DFT results

1. GaInAl2O6 (#146): SevenNet-l3i5 (machine-learned potential) bulk modulus B 193 GPa
2. GaInAlAs3 (#9): r²SCAN hole effective mass (harmonic mean over directions) 0.158 m_0, energy relative to the composition-weighted average of In2GaAs3 and Al2GaAs3 in their Imm2 forms 1.857 meV per atom
3. MnTe (Cmcm): GGA-PBEsol density of states within about 0.4 eV of the Fermi energy 0.641 states/eV per atom, highest spin moment of any atom 3.656 μB [measured: MnTe (NiAs type, P63/mmc): ordered moment 5 μB (for Mn)]
4. Ga3As2P (I-4m2), neutral As-on-P antisite, 30-atom cell, from the pure elements: LAK (remark: doubtful: it includes the strain energy of another functional's geometry) defect formation energy 0.27 eV
5. Al2GaN3 (#156), neutral V_Al (site 1 of 4), 48-atom cell: GGA-PBEsol net spin magnetisation per cell 3 μB, highest spin moment of any atom 0.476 μB
6. SrIn3 (0001) surface (#194), 10.0 Å film: GGA-PBEsol average nearest-neighbour interatomic distance 3.190 Å, z_max − z_min of the slab's atomic positions 7.721 Å, minimum atomic pair distance r_min 3.138 Å
7. Sn5Sb (#8): GGA-PBE lattice parameter a 6.734 Å, unit cell dimension b 6.044 Å, cell length c 8.723 Å, ρ_calc 6.896 g/cm³, average nearest-neighbour interatomic distance 3.079 Å, lattice angle β of the conventional cell 104.0 deg
8. Ge3Sn (11-20) surface (#160), 6.4 Å film, hydrogen-capped: GGA-PBE computed minimum vertical band gap 1.178 eV
9. B33 TiNi (#63): PET-OMat-S (machine-learned potential) volume 13.7 Å³/atom [measured: TiNi (P21/m): volume 13.68 Å³/atom (diffraction)]
10. Cd6Te5Se (#157): PET-OMat-S (machine-learned potential) E_form -0.48 eV per atom
11. SnRh (#198): LDA lattice parameter a 5.094 Å, ρ_calc 11.13 g/cm³, average nearest-neighbour interatomic distance 2.666 Å, minimum atomic pair distance r_min 2.666 Å [measured: a = 5.134 Å (cubic chiral B20 (FeSi type))]
12. IrRu3 (#164): TPSS density of states within about 0.4 eV of the Fermi energy 0.863 states/eV per atom